DFT results

- pyrite iron(II) disulfide: PBE0 mean atomic volume 13.3 Å3/atom; vs lab value: volume 13.24 Å³/atom (diffraction)
- chalcopyrite cadmium tin arsenide (I-42d): PBE+D3 mean atomic volume 28.2 Å3/atom
- Cs2SnP2Se6 (P21/c): HSE06+D3 mean atomic volume 31.4 Å3/atom; vs lab value: volume 32.97 Å³/atom (293 K, diffraction)
- ferroelectric tin thiohypodiphosphate: DFT (r2SCAN) mean atomic volume 24.6 Å3/atom; vs lab value: volume 22.86 Å³/atom (diffraction)
- TiAu2 (I4/mmm): DFT (r2SCAN) mean atomic volume 17.0 Å3/atom; vs lab value: volume 16.74 Å³/atom (diffraction)
- fluorite-type barium fluoride: rev-vdW-DF2 mean atomic volume 19.8 Å3/atom; vs lab value: volume 19.86 Å³/atom (diffraction)
- cesium carbonate (Cs2CO3) (P21/c): DFT (PBE) mean atomic volume 22.8 Å3/atom; vs lab value: volume 21.21 Å³/atom (diffraction)
- Ta2AlC MAX phase: OFR2 mean atomic volume 14.2 Å3/atom